Simulation summary

compound; symmetry; case; functional; remark; result; experiment
Ba2HfTe4; I4/mmm; -; DFT (PBEsol); -; cell volume per atom 37.0 Å³/atom; -
As3N5; Imm2; +1.2% biaxial strain in the (100) plane; r²SCAN+rVV10; -; cell volume per atom 11.4 Å³/atom; -
InBi; P4/nmm; -; DFT (PBE); without LO-TO splitting; highest optical phonon frequency at Γ 115 cm⁻¹; -
TaWMoRu; F-43m; (001)-plane biaxial strain: +3%, cell clamped out of plane; LAK; -; calculated VBM–CBM gap 0.00 eV; -
copper zinc tin selenide; I-42m; ε_biax = -2.4% in the (110) plane; MACE-MPA-0 (machine-learned potential); -; cell volume per atom 23.3 Å³/atom; unstrained Cu2ZnSnSe4 (I-42m): volume = 22.93 Å³/atom (diffraction)
ordered GaP0.5As0.5; P-4m2; -; PBE0@PBE; -; calculated minimum direct band gap 2.287 eV; GaP0.5As0.5 (alloy, F-43m): smallest direct gap = 2.04 eV (polycrystal, 1e+17 carriers per cm³, 300 K, electroreflectance)
Ba4PbO5; I4/mmm; -; DFT (PBE); -; formation energy -2.18 eV per atom; -
Al4P3As; R3m; -; WC; -; calculated VBM–CBM gap 1.14 eV; -
ordered Hg0.5Mg0.5Se; P6_3mc; -; PBE+D3(BJ); doubtful: it includes the strain energy of another functional's geometry; relative total energy (P3m1 phase taken as zero) 6.34 meV/atom; -
ordered Ge0.75Si0.25; C2/m; [001] axis strained by +3%, remaining dimensions unchanged; DFT-LDA; -; "energy relative to the unstrained structure 9.178 meV/atom; axial stress under uniaxial loading (tensile positive) 4.378 GPa"; -
HfFe6Ge6; P6/mmm; no spin; DFT (PBE); doubtful: it includes the strain energy of another functional's geometry; energy relative to the ferromagnetically initialized state 166.6 meV per Fe atom; -
NiAs-type molybdenum mononitride; P6_3/mmc; ε_biax = -0.75% in the (11-20) plane; DFT-LDA; -; "density of states within about 0.2 eV of the Fermi energy 0.464 states/eV per atom; average band velocity magnitude at EF 6.958 10⁵ m/s"; -
Fe7Ge4; P-6m2; ε_biax = -1% in the (11-20) plane; DFT (PBE); -; net spin moment 1.17 μ_B/atom; -
Pb4Mg4S7Se; Cm; ε_biax = -1% in the (100) plane; WC; -; me* 0.74 m_e; -
Sr2HfZrN4; C2/m; +1.5% uniaxial deformation along [100]; HSE06@PBE; -; calculated minimum direct band gap 1.655 eV; -
HfPbSi4N8; Pm; -; HSE06 hybrid DFT; -; calculated VBM–CBM gap 2.22 eV; -
Ni2NCl; P-4m2; -; PET-OMat-S (machine-learned potential); -; "single-crystal elastic constant C44 3.81 GPa; Poisson's ratio νH in the Hill approximation 0.411; polycrystalline longitudinal sound velocity 4.349 km s⁻¹; polycrystalline shear wave velocity 1.687 km s⁻¹; θD from the mean sound velocity 239.9 K"; -
Ba2SnMnO6; P4/mmm; -; HSE06 hybrid DFT; not the ground state; highest spin moment of any atom 2.720 μB; -
TiPtSe4; P21/m; -; r2SCAN meta-GGA; doubtful: it includes the strain energy of another functional's geometry; formation energy -0.84 eV per atom; -
Cr3MoO12; Cmmm; -; DFT-LDA; -; cell volume per atom 11.8 Å³/atom; -
MnCoPd3Ni3; P4mm; -2% uniaxial deformation along [001]; DFT (PBE); -; calculated VBM–CBM gap 0.00 eV; -
Ba2H3NO6; P-62m; -; DFT (PBEsol); -; cell volume per atom 12.9 Å³/atom; volume = 13.09 Å³/atom (150 K, diffraction)
TlAlAs2; P4/mmm; -; r2SCAN meta-GGA; -; cell volume per atom 22.5 Å³/atom; -
TaGeSi; P4/mmm; -; DFT (PBE); -; calculated VBM–CBM gap 0.00 eV; TaGeSi (phase not stated): band gap = 0 eV (metallic, no gap)
hieratite (KSF); -; -; r2SCAN meta-GGA; -; me* 0.56 m_e; -
ordered Mg0.5Cd0.5Se; R3m; ε_biax = -0.5% in the (10-10) plane; DFT (PBEsol); -; cell volume per atom 27.1 Å³/atom; -
Fe2PtNi9; P4/mmm; +1% uniaxial deformation along [100]; DFT-LDA; -; net spin moment 0.95 μ_B/atom; -
Cr2SSe; P3m1; -; HSE06 hybrid DFT; -; highest spin moment of any atom 3.821 μB; -
SrNbO2Se; P4/mmm; P = 15 GPa; PET-MAD-S 1.6 (machine-learned potential); -; cell volume per atom 15.9 Å³/atom; -
Pd2In2Bi; P3m1; -; DFT (PBEsol); -; cell volume per atom 21.5 Å³/atom; -
In5N2P2As; I-4m2; -; PET-OMAD-S (machine-learned potential); without LO-TO splitting; highest optical phonon frequency at Γ 437 cm⁻¹; -
MoSSe; -; nanosheet; HSE06@PBE; -; calculated minimum direct band gap 2.263 eV; -